First-principles data

Task: estimate the GGA-PBE result for CdMnTe₂ (Pmn2₁, #31) (remark: not the ground state).
Answer: formation energy -0.25 eV per atom

Task: estimate the r2SCAN meta-GGA result for ZnInGaTe₄ (C2, #5) ((001) plane strained biaxially by -1.5%) (remark: doubtful).
Answer: electron effective mass 0.24 electron masses

Task: estimate the PBE+D3(BJ) result for BiP (P6̄m2, #187).
Answer: computed band gap 0.00 eV

Q: What does rev-vdW-DF2 give for SnGeSe2 (Pmc21) (+1.5% biaxial strain in the (001) plane)?
A: The lattice constant a is 4.091 Å, the lattice constant b is 4.514 Å, the lattice constant c is 11.22 Å, the density is 5.596 g/cm³, the mean distance to the nearest neighbour is 2.642 Å and the shortest distance from Se to its first shell of neighbours is 2.554 Å.

Task: estimate the DFT-LDA result for B₄NPAs₂ (Pmm2, #25) (remark: doubtful: it includes the strain energy of another functional's geometry).
Answer: formation energy 0.27 eV per atom

Task: estimate the revPBE+SOC result for Ta₃AlC₂ MAX phase ((0001) plane strained biaxially by +2%).
Answer: density of states within about 0.4 eV of the Fermi level 0.268 states/eV per atom

Q: What does r2SCAN meta-GGA give for a sheet of WSeTe (remark: doubtful)?
A: The electron affinity is 3.87 eV.

Q: What does PBE+D3(BJ) give for Rb2CaH2Cl2 (P4/mmm)?
A: The volume is 27.5 Å³ per atom.

Q: What does GGA-PBEsol give for TiNiP2S6 (C2) (remark: doubtful)?
A: The electron effective mass is 1.28 electron masses.

Q: What does MEAM (force field) give for CoAl3 (Pm-3m)?
A: The lowest optical phonon at the zone centre (negative if imaginary) is 190.2 cm⁻¹.

Q: What does GGA-PBE give for WSO₆ (P4/mmm, #123)?
A: The density of states within about 0.2 eV of the Fermi level is 0.517 states/eV per atom.

Q: What does HSE03 give for MoSeS (P6̄m2, #187)?
A: The computed band gap is 0.77 eV.
As measured, MoSeS (Janus 1H monolayer, P3m1) has an optical gap of 1.75 eV (monolayer, 77 K, photoluminescence).

Task: estimate the GGA-PBE result for NaPb₂LaTi₄O₁₂ (P4̄2m, #111).
Answer: electron effective mass 0.69 electron masses

Task: estimate the CHGNet 0.3.0 (machine-learned potential) result for L10 NiFe ((001) biaxial strain, ε_∥ = +1%, ε_⊥ = 0) (remark: without LO-TO splitting).
Answer: highest zone-center phonon 176 cm⁻¹

Task: estimate the r2SCAN meta-GGA result for an atomically thin sheet of PbO (uniaxial strain of +2% parallel to the shortest primitive vector).
Answer: electron affinity 1.89 eV

Q: What does GGA-PBE give for CdNiSeTe (Cm, #8)?
A: The density of states within about 0.4 eV of the Fermi level is 0.709 states/eV per atom.

Task: estimate the GGA-PBEsol result for GeSi2N4 (Pm) (-2.4% biaxial strain in the (100) plane).
Answer: computed band gap 4.07 eV

Task: estimate the PBE+D3(BJ) result for beta-quartz GeO₂.
Answer: computed band gap 3.22 eV
Measurements on GeO2 (rutile, P42/mnm) find a band gap of 4.68 eV (10 K, optical absorption).

Q: What does PET-OMAD-S (machine-learned potential) give for PbGe11 (P3m1)?
A: The elastic constant C44 is 26.80 GPa.

Task: estimate the GGA-PBEsol result for Nb₄As₃P (P1, #1) (P1 chemical order, 38% hetero-pairs).
Answer: formation energy -0.84 eV per atom

Q: What does GGA-PBE give for an atomically thin sheet of WMoO₆ (ΔL/L_0 = +2% along the in-plane direction orthogonal to a shortest lattice vector, other dimensions clamped)?
A: The hole mass (harmonic mean over directions) is 1.292 m_e, the energy relative to the unstrained cell is 2.311 meV/atom and the uniaxial stress, positive in tension is 2.288 N/m.

Task: estimate the HSEsol result for Zr₁₁VO₂₄ (Pmm2, #25) ((001) plane strained biaxially by +1%).
Answer: magnetic moment 0.03 μB per atom

Q: What does MACE-MPA-0 (machine-learned potential) give for antifluorite Mg₂Pb?
A: The volume is 27.5 Å³ per atom.
In experiments on it, the volume is 26.62 Å³/atom (diffraction).

Task: estimate the PBE+D3(BJ) result for CaTe₃ (P4/mmm, #123) (remark: doubtful).
Answer: density of states within about 0.2 eV of the Fermi level 0.281 states/eV per atom

Task: estimate the PBE+D3(BJ) result for LaYTe₆ (Amm2, #38) ((001) plane strained biaxially by +2.4%).
Answer: volume 30.8 Å³ per atom

Task: estimate the PET-OMat-S (machine-learned potential) result for Sn3Si5 (P3m1).
Answer: elastic constant C44 26.77 GPa

Q: What does DFT-LDA give for GaAlAs₂ (P3m1, #156)?
A: The computed smallest direct gap is 0.742 eV.

Task: estimate the GGA-PBEsol result for MnPtBi (P4₂/mmc, #131).
Answer: formation energy 0.07 eV per atom

Q: What does GGA-PBEsol give for MgYLuO₄ (I4mm, #107)?
A: The lowest optical phonon at the zone centre (negative if imaginary) is -134.4 cm⁻¹ and the mean electronic relative permittivity is 4.547.

Q: What does GGA-PBEsol give for Na₂V₃S₆Te (P6̄2m, #189)?
A: The formation energy is -1.04 eV per atom.

Task: estimate the HSE06 hybrid DFT result for MgZnO2 (Cm) (Cm order with 44% unlike pairs).
Answer: computed band gap 3.59 eV
As measured, Mg0.5Zn0.5O (alloy) has a band gap of 4.5 eV (film).

Task: estimate the GGA-PBEsol result for Zr₂Ti₃N₅ (R3̄m, #166) (P = 4.5 GPa).
Answer: lattice constant a 3.065 Å, lattice constant c 37.45 Å, density 6.477 g/cm³, mean distance to the nearest neighbour 2.144 Å, shortest distance from Ti to its first shell of neighbours 2.122 Å and longest distance from Ti to its first shell of neighbours 2.124 Å